First-principles data

Task: estimate the GGA-PBE result for rhombohedral ordered Mg0.6Zn0.4O (R-3m, no. 166) (+3% [0001] uniaxial strain).
Answer: mean transverse strain ε_trans -0.574 %

Task: estimate the GGA-PBE result for epsilon-FeSi (+1.6% [001] uniaxial strain).
Answer: lowest zone-center optical phonon frequency (negative if imaginary) 202.6 cm^-1

Task: estimate the GLLB-SC result for rhombohedral Al2BiScO6 (R3, no. 146) (-1.6% [1-100] uniaxial strain).
Answer: calculated energy band gap 5.18 eV

Task: estimate the PET-MAD-S 1.6+D3(BJ) (machine-learned potential) result for orthorhombic SnSi2O6 (C222, no. 21) (keeping the GeSi2O6 lattice).
Answer: lowest zone-center optical phonon frequency (negative if imaginary) -162.8 cm^-1

Task: estimate the GW (G₀W₀@PBE) result for TiSiO4 (Cmmm).
Answer: calculated energy band gap 2.70 eV

Q: What does PBE+D3(BJ) give for hexagonal ordered W0.5Mo0.5SSe (P-6m2, no. 187) ((0001) biaxial strain, ε = -0.5%) (remark: without LO-TO splitting)?
A: The ω_max(Γ) is 427 cm^-1.

Q: What does GGA-PBE give for trigonal SbAlPAs (P3m1, no. 156) (remark: without LO-TO splitting)?
A: The ω_max(Γ) is 465 cm^-1.

Task: estimate the HSEsol result for trigonal TiO2 (P3_121, no. 152).
Answer: calculated energy band gap 4.89 eV
As measured, TiO2 (anatase, I41/amd) has a band gap of 3.2 eV.

Q: What does PET-OMat-S (machine-learned potential) give for monoclinic AlGa3In2N6 (Pm, no. 6) ((001) biaxial strain, ε = +1.5%)?
A: The E_strained − E_unstrained is 5.971 meV/atom and the avg. in-plane stress (+ = tension) is 4.706 GPa.

Q: What does PBE0 give for rock-salt ScN (Fm-3m) (+3% biaxial strain in the (111) plane) (remark: doubtful: the step to a band edge, which was taken from another method's bands, may not hold here)?
A: The calculated energy band gap is 1.48 eV.
Experiment gives unstrained ScN (rock salt, Fm-3m) a band gap of 1.2 eV (ARPES).

Task: estimate the r²SCAN result for monoclinic Ta2LuYO8 (C2, no. 5) ((001) biaxial strain, ε = -1.2%).
Answer: unit-cell edge length a 6.883 Å, lattice parameter b 10.78 Å, cell parameter along the c axis 5.053 Å, crystal density 8.735 g cm⁻³, average distance from each atom to its closest neighbor 1.962 Å and shortest bond length from Y to its first coordination sphere 2.274 Å

Task: estimate the PET-OMAD-S (machine-learned potential) result for trigonal Ga2AlLi2As (P3m1, no. 156).
Answer: average volume per atom 17.6 Å³/atom

Task: estimate the GGA-PBEsol result for tetragonal Ti2PbSrO6 (I-42m, no. 121) ((001) biaxial strain, ε = +1.5%).
Answer: average volume per atom 12.2 Å³/atom

Q: What does SevenNet-0 (machine-learned potential) give for orthorhombic ordered Mg0.25Zn0.75O (Pmn2_1, no. 31)?
A: The average volume per atom is 12.4 Å³/atom.

Q: What does r²SCAN give for trigonal BePbS2 (P3m1, no. 156)?
A: The average volume per atom is 22.8 Å³/atom.

Task: estimate the GGA-PBE result for orthorhombic ScGe (Cmcm, no. 63).
Answer: unit-cell edge length a 4.022 Å, lattice parameter b 10.13 Å, cell parameter along the c axis 3.787 Å, crystal density 5.062 g cm⁻³ and average distance from each atom to its closest neighbor 2.702 Å
Measurements on it find a = 4.007, b = 10.06, c = 3.762 Å (powder, diffraction, on the paper's own axes).

Task: estimate the LAK result for an isolated sheet of GeS (remark: doubtful: it relaxed to a cell whose proportions differ from the given one's by over 8%).
Answer: conduction band minimum below the vacuum level 3.20 eV

Q: What does GGA-PBEsol give for tetragonal SnHf3O8 (P-4m2, no. 115)?
A: The crystal density is 9.767 g cm⁻³, the average distance from each atom to its closest neighbor is 2.051 Å, the unit-cell edge length a is 3.566 Å, the cell parameter along the c axis is 10.46 Å and the mean Sn-site bond distance (CN = 4) is 2.058 Å.

Q: What does GGA-PBE give for SrNi3In3 (Pmmn)?
A: The unit-cell edge length a is 4.219 Å, the lattice parameter b is 7.662 Å and the cell parameter along the c axis is 8.506 Å.

Task: estimate the GGA-PBEsol result for Ru2Ir5Co5 (P3m1) (-2.25% biaxial strain in the (0001) plane).
Answer: spin polarisation in the vicinity of the Fermi level 0.32 % and avg. in-plane stress (+ = tension) -16.63 GPa

Q: What does PBE+D3(BJ) give for Ga2TeSe (P-6m2)?
A: The formation energy is -0.41 eV/atom.

Q: What does r²SCAN give for trigonal ordered Mg0.5Zn0.5O (P3m1, no. 156)?
A: The calculated energy band gap is 2.95 eV.
In experiments on Mg0.5Zn0.5O (alloy, P63mc), the band gap is 4.5 eV (film).

Q: What does GGA-PBEsol give for Hf2P (P-62m) (+3% biaxial strain in the (0001) plane)?
A: The DOS within ~0.2 eV of EF is 0.892 states/eV per atom, the E_strained − E_unstrained is 20.44 meV/atom and the avg. in-plane stress (+ = tension) is 4.691 GPa.

Task: estimate the GGA-PBEsol result for tetragonal Sn2PbSrO6 (P4/mmm, no. 123).
Answer: average volume per atom 13.4 Å³/atom